AlGaO3 (R32)
functional: HSE06@PBE
calculated smallest direct gap: 5.573 eV
measured: AlGaO3 (alloy, R-3c): band gap = 6.45 eV (film, XPS energy-loss onset)

In4TeSeS2 (P3m1)
functional: PBE+D3(BJ)
remark: doubtful: the gap is so narrow that the bands may be crossed or inverted
calculated smallest direct gap: 0.101 eV

ZnSnBr6 (R-3, no. 148)
functional: DFT-HSE06
calculated smallest direct gap: 1.792 eV

MgZnO2 (P3m1, no. 156)
functional: HSE06@PBE
calculated smallest direct gap: 3.395 eV
measured: MgZnO2 (alloy, P63mc): band gap = 4.5 eV (film)

Ga2AsP (P21/m, no. 11)
functional: HSE06@PBE
calculated smallest direct gap: 1.043 eV
measured: GaP0.5As0.5 (alloy, F-43m): smallest direct gap = 2.04 eV (polycrystal, 1e+17 carriers per cm³, 300 K, electroreflectance)

PbS (Cmcm, no. 63)
functional: DFT (LDA)
calculated smallest direct gap: 0.902 eV
measured: PbS (rocksalt, Fm-3m): smallest direct gap = 0.41 eV (300 K)

SnSiO4 (Cmmm, no. 65)
functional: GW (G0W0 from PBEsol)
calculated smallest direct gap: 4.276 eV

Ga2BAs3 (P3m1), at 0.5 GPa
functional: AM05
calculated smallest direct gap: 0.286 eV